{"compound": "Al2TaNbO8", "space_group": "Cm", "system": "neutral Al vacancy (site 1 of 2), 36-atom cell", "method": "HSE06", "theoretical largest gap near E_F [eV]": 2.808, "theoretical E_gap (HOMO-LUMO) [eV]": 1.882, "net spin magnetization integrated over the cell [Bohr magnetons]": 3, "maximum local spin moment [Bohr magnetons]": 0.765}
{"compound": "C₂O₆SrZn", "space_group": "R3̄", "system": "phosphorus-for-oxygen substitution, on 1 of 24 sublattice sites", "method": "HSE06", "theoretical largest gap near E_F [eV]": 2.461, "theoretical E_gap (HOMO-LUMO) [eV]": 2.461, "net spin magnetization integrated over the cell [Bohr magnetons]": 1, "maximum local spin moment [Bohr magnetons]": 0.259}
{"compound": "MgZnO2", "space_group": "I-42d", "system": "neutral O vacancy, under +0.75% of biaxial strain in the (001) plane, 32-atom cell", "experiment": "Mg0.5Zn0.5O (alloy): band gap 4.5 eV (film, metastable solid solution)", "method": "GW (G0W0 from r²SCAN)", "theoretical largest gap near E_F [eV]": 3.252, "theoretical E_gap (HOMO-LUMO) [eV]": 3.252}
{"compound": "monoclinic As₂Se₃", "experiment": "optical gap 2.1 eV (crystalline, absorption energy)", "method": "CAM-B3LYP", "theoretical largest gap near E_F [eV]": 5.000, "theoretical E_gap (HOMO-LUMO) [eV]": 5.000}
{"compound": "SiBi4Te7", "space_group": "P-3m1", "method": "HSE06", "theoretical largest gap near E_F [eV]": 0.933, "theoretical E_gap (HOMO-LUMO) [eV]": 0.933}
{"compound": "Al₂Ca₂O₅", "space_group": "Ima2", "system": "zirconium-for-aluminum substitution (4-fold site), on 1 of 8 sublattice sites", "method": "r²SCAN", "theoretical largest gap near E_F [eV]": 2.453, "theoretical E_gap (HOMO-LUMO) [eV]": 1.002}
{"compound": "LiN₂V", "space_group": "I4̄2d", "system": "zinc-for-lithium substitution, on 1 of 8 sublattice sites", "method": "r²SCAN", "theoretical largest gap near E_F [eV]": 1.575, "theoretical E_gap (HOMO-LUMO) [eV]": 0.000}
{"compound": "BS₂", "space_group": "P2₁/c", "method": "DSH", "theoretical largest gap near E_F [eV]": 4.155, "theoretical E_gap (HOMO-LUMO) [eV]": 4.155}
{"compound": "melilite-type Ba₂Ge₂MgO₇", "system": "boron-for-germanium substitution, on 1 of 4 sublattice sites", "method": "PBE0", "remark": "doubtful", "theoretical largest gap near E_F [eV]": 3.098}
{"compound": "ordered Cd₀.₅Hg₀.₅S₀.₇₅Se₀.₂₅", "space_group": "Pm", "system": "iodine-for-selenium substitution, on 1 of 4 sublattice sites", "method": "HSE06", "theoretical largest gap near E_F [eV]": 0.898, "theoretical E_gap (HOMO-LUMO) [eV]": 0.000}
{"compound": "AlGeO₅Y", "space_group": "Pbam", "system": "indium-for-germanium substitution, on 1 of 4 sublattice sites", "method": "HSE06", "theoretical largest gap near E_F [eV]": 4.687, "theoretical E_gap (HOMO-LUMO) [eV]": 0.000, "net spin magnetization integrated over the cell [Bohr magnetons]": 1, "maximum local spin moment [Bohr magnetons]": 0.218}
{"compound": "pseudolyonsite (Cu₃O₈V₂)", "experiment": "Cu3O8V2 (phase not stated): band gap 2.28 eV (hydrothermal sample, PVP-assisted)", "method": "PBE0-1/3", "remark": "not the ground state; doubtful", "theoretical largest gap near E_F [eV]": 4.538}
{"compound": "ordered Mg₀.₃₇₅Zn₀.₆₂₅O", "space_group": "R3m", "system": "calcium-for-magnesium substitution (site 3 of 3), on 1 of 9 sublattice sites", "method": "HSE06", "theoretical largest gap near E_F [eV]": 2.830, "theoretical E_gap (HOMO-LUMO) [eV]": 2.830}
{"compound": "MgCdZn4S6", "space_group": "P3m1", "system": "neutral S vacancy (site 3 of 6), 36-atom cell", "method": "DD-r²SCANH", "theoretical largest gap near E_F [eV]": 3.069, "theoretical E_gap (HOMO-LUMO) [eV]": 3.069}
{"compound": "Y2Sc2In3N7", "space_group": "R3m", "system": "neutral Sc-on-Y antisite (site 1 of 2), 42-atom cell", "method": "r²SCAN+rVV10", "theoretical largest gap near E_F [eV]": 1.497, "theoretical E_gap (HOMO-LUMO) [eV]": 1.497}
{"compound": "MgO₃V", "space_group": "Cmcm", "system": "niobium-for-magnesium substitution, on 1 of 6 sublattice sites", "method": "DD-PBE0", "theoretical largest gap near E_F [eV]": 1.614, "theoretical E_gap (HOMO-LUMO) [eV]": 0.734, "net spin magnetization integrated over the cell [Bohr magnetons]": 9, "maximum local spin moment [Bohr magnetons]": 1.710}
{"compound": "NbRbS₃", "space_group": "Cm", "system": "arsenic-for-sulfur substitution (site 3 of 4), on 1 of 18 sublattice sites", "method": "HSE06", "remark": "doubtful", "theoretical largest gap near E_F [eV]": 1.136}
{"compound": "ilmenite-type O₃SiZn", "system": "cobalt-for-silicon substitution, on 1 of 14 sublattice sites", "method": "HSEsol", "remark": "doubtful: the result may owe much to the strain of another method's geometry", "theoretical largest gap near E_F [eV]": 2.649, "theoretical E_gap (HOMO-LUMO) [eV]": 2.649, "net spin magnetization integrated over the cell [Bohr magnetons]": 1, "maximum local spin moment [Bohr magnetons]": 1.219}
{"compound": "ordered GaP₀.₅Sb₀.₅", "space_group": "I4̄2d", "method": "SCAN+rVV10", "theoretical largest gap near E_F [eV]": 0.927, "theoretical E_gap (HOMO-LUMO) [eV]": 0.927}
{"compound": "ordered Sc₂Cd₀.₅Zn₀.₅O₄", "space_group": "F4̄3m", "method": "LDA", "theoretical largest gap near E_F [eV]": 2.928, "theoretical E_gap (HOMO-LUMO) [eV]": 2.928}
{"compound": "AgIn₂NaTe₄", "space_group": "I4̄2m", "system": "mercury-for-indium substitution, on 1 of 8 sublattice sites", "method": "HSE06", "theoretical largest gap near E_F [eV]": 0.969, "theoretical E_gap (HOMO-LUMO) [eV]": 0.000}
{"compound": "Ta2VO6", "space_group": "C2/m", "system": "neutral O vacancy (next to 1 Ta), 36-atom cell", "method": "TPSSh", "theoretical largest gap near E_F [eV]": 1.260, "theoretical E_gap (HOMO-LUMO) [eV]": 1.260, "net spin magnetization integrated over the cell [Bohr magnetons]": 12, "maximum local spin moment [Bohr magnetons]": 2.641}
{"compound": "RbSO2H", "space_group": "C2/m", "system": "neutral Rb vacancy (10-fold site), 40-atom cell", "method": "r²SCAN+rVV10", "remark": "doubtful: the cell isn't fully relaxed", "theoretical largest gap near E_F [eV]": 3.755, "theoretical E_gap (HOMO-LUMO) [eV]": 0.000}
{"compound": "ordered K₃OCl₀.₅Br₀.₅", "space_group": "Cmmm", "method": "HSE06", "theoretical largest gap near E_F [eV]": 2.283, "theoretical E_gap (HOMO-LUMO) [eV]": 2.283}
{"compound": "BMg₃N₃", "space_group": "P4/mmm", "method": "r²SCAN+rVV10", "theoretical largest gap near E_F [eV]": 0.606, "theoretical E_gap (HOMO-LUMO) [eV]": 0.606}
{"compound": "BC₄CuN₄", "space_group": "P4̄3m", "method": "r²SCAN0", "theoretical largest gap near E_F [eV]": 5.777, "theoretical E_gap (HOMO-LUMO) [eV]": 5.777}
{"compound": "anti-B-sesquioxide-type Mg₃N₂", "experiment": "Mg3N2 (Ia-3): band gap 2.8 eV", "method": "RS-DDH", "theoretical largest gap near E_F [eV]": 2.947, "theoretical E_gap (HOMO-LUMO) [eV]": 2.947}
{"compound": "HfTiSi2O8", "space_group": "P3", "method": "LDA", "theoretical largest gap near E_F [eV]": 4.143, "theoretical E_gap (HOMO-LUMO) [eV]": 4.143}
{"compound": "ordered In₀.₃₇₅Ga₀.₂₅Al₀.₃₇₅As", "space_group": "P222", "method": "r²SCAN+D3(BJ)", "theoretical largest gap near E_F [eV]": 1.129, "theoretical E_gap (HOMO-LUMO) [eV]": 1.129}
{"compound": "K2BeGeTe4", "space_group": "I-4", "method": "HSE06", "theoretical largest gap near E_F [eV]": 1.678, "theoretical E_gap (HOMO-LUMO) [eV]": 1.678}
{"compound": "ordered In₀.₂Ga₀.₈N", "space_group": "Imm2", "system": "phosphorus-for-nitrogen substitution (next to 2 Ga and 2 In), on 1 of 15 sublattice sites", "experiment": "In0.2Ga0.8N (alloy, P63mc): band gap 2.4 eV (film, 298 K, n-type, corrected for Fermi energy using interpolated electron mass, resonant Raman scattering)", "method": "HSE06", "theoretical largest gap near E_F [eV]": 1.490, "theoretical E_gap (HOMO-LUMO) [eV]": 1.490}
{"compound": "ordered In₀.₂₅Ga₀.₇₅Se", "system": "2D slab", "method": "HSE06", "theoretical largest gap near E_F [eV]": 2.584, "theoretical E_gap (HOMO-LUMO) [eV]": 2.584}